Compound	Symmetry	Case	measured	Theory	Remark	Result
ordered PSe0.5S0.5	Ama2	-	-	r2SCAN+D4	-	volumetric mass density 2.17 g cm⁻³; decomposition energy ΔE_d (compound minus competing phases) 48 meV per atom
Al1 H1 Se1	C2/m	-	-	r2SCAN+rVV10	-	theoretical direct band gap 3.20 eV
Bi1 Te3 Y1	R3m	-	Bi1 Te3 Y1 (Bi2Te2S type, R-3m): density = 6.7 g/cm³ (X-ray density)	rev-vdW-DF2	-	volumetric mass density 6.61 g cm⁻³; decomposition energy ΔE_d (compound minus competing phases) 17 meV per atom
Al4 Be3 O9	Cm	-	-	DFT (PBE)	-	volumetric mass density 3.41 g cm⁻³; decomposition energy ΔE_d (compound minus competing phases) 108 meV per atom; cohesive energy per atom 6.11 eV atom⁻¹
I2 Re1 S2 Ta1	Imm2	-	-	r2SCAN+rVV10	-	heat of formation -0.64 eV atom⁻¹
Cu1 F6 K1 Mn1	C2/c	-	-	r2SCAN meta-GGA	-	current spin polarization along the optimal direction 0.0 %; maximal altermagnetic spin-splitting energy 0.00 eV; mean altermagnetic band splitting 0.000 eV
Sc3TlB	Pm-3m	compare: mixture	volume = 18.47 Å³/atom (diffraction)	RPBE	-	GGA-RPBE atomic volume 21.24 Å³/atom; ΔE_f (RPBE) -0.341 eV atom⁻¹
Br2 Cl4 Cs2 Sn1	I4/mmm	-	-	derived from the RPA on the volume (on PBEsol's orbitals)	-	RPA mass density 3.95 g cm⁻³
B2 Be1 Rh5 Sc2	P4/mbm	-	-	r2SCAN meta-GGA	-	magnetic moment per atom 0.00 μ_B/atom
B2 Fe1 Ni1 W2	Pmn21	-	-	r2SCAN meta-GGA	-	shear modulus 183 GPa; E 459 GPa
Ag2 K2 S4 Sn1	Fddd	-	-	r2SCAN+rVV10	-	average volume per atom 25.5 Å³/atom
ThRuP	P63/mmc	-	-	r2SCAN+rVV10	-	volumetric mass density 10.34 g cm⁻³; decomposition energy ΔE_d (compound minus competing phases) 47 meV per atom; cohesive energy per atom 6.68 eV atom⁻¹; DOS at E_F 1.05 per eV per atom
Al1 V4	I4/mmm	-	-	r2SCAN meta-GGA	-	largest local moment 1.59 Bohr magnetons; saturation magnetisation μ_0M_s 0.00 T; modulus of the electron spin polarization P(E_F) 0.0 %; energy by which FM order is favored over the best competing order -88 meV per magnetic atom
La3 P2 Pd3 Sb1	P63mc	-	-	r2SCAN meta-GGA	-	heat of formation -1.34 eV atom⁻¹
Cd2 P2 Sr1	P-3m1	-	-	r2SCANh	-	average volume per atom 23.9 Å³/atom
Cl4 Ge2 Sn1	P-3m1	-	-	HSEsol	-	average volume per atom 30.5 Å³/atom
K2 Ni1 O2	I4/mmm	-	-	DFT (PBE)	-	volumetric mass density 2.71 g cm⁻³; decomposition energy ΔE_d (compound minus competing phases) -32 meV per atom; cohesive energy per atom 3.72 eV atom⁻¹
Ge2 In1 La2	P4/mbm	-	-	r2SCAN meta-GGA	-	theoretical band-gap energy 0.00 eV
Co(OH)3·H2O	P21	-	-	r2SCAN+U+rVV10	-	magnetic moment per atom 0.00 μ_B/atom
Ba2 Mn1 O6 U1	Fm-3m	-	-	r2SCAN meta-GGA	-	magnetic moment per atom 0.50 μ_B/atom
As3 Sc7	P63mc	-	-	r2SCAN meta-GGA	the magnetic order is undecided	magnetic moment per atom 0.11 μ_B/atom
Al1 Nb1 O6 Th1	Cm	-	-	HSE06 hybrid DFT	-	theoretical direct band gap 4.84 eV; volumetric mass density 6.42 g cm⁻³; decomposition energy ΔE_d (compound minus competing phases) 56 meV per atom
Cr3 O6 V1	R3	-	-	r2SCAN+U	-	compression modulus 231 GPa
F12 Li2 Pd5	C2/m	-	-	r2SCAN meta-GGA	-	magnetic moment per atom 0.00 μ_B/atom
As1 Rb3 Se4	I-43m	-	-	r2SCAN+rVV10	-	magnetic moment per atom 0.00 μ_B/atom
Tl3BiSe3	R3m	-	-	r2SCAN+rVV10	-	compression modulus 23 GPa
U	Cmcm	-	shear modulus = 70.6 GPa, Young's modulus = 208 GPa (orthorhombic, 298 K)	r2SCAN meta-GGA	-	shear modulus 122 GPa; E 292 GPa
Al2 Co1 Ga1	P42/mnm	-	-	DFT (PBE)	-	magnetic moment per atom 0.00 μ_B/atom
Ga8 Ni1 Sc2	P4/mmm	-	-	r2SCAN meta-GGA	-	magnetic moment per atom 0.00 μ_B/atom
Cl6 Fr2 Na1 Sb1	Fm-3m	-	-	HSEsol	-	magnetic moment per atom 0.00 μ_B/atom
Cr1 Mn1 O4	Cmcm	-	-	r2SCAN+U	-	theoretical band-gap energy 0.65 eV
Ba1 Fe1 La1 Mn1 O6	P4/nmm	-	-	r2SCAN meta-GGA	-	largest local moment 3.76 Bohr magnetons; saturation magnetisation μ_0M_s 0.00 T; energy by which FM order is favored over the best competing order -12 meV per magnetic atom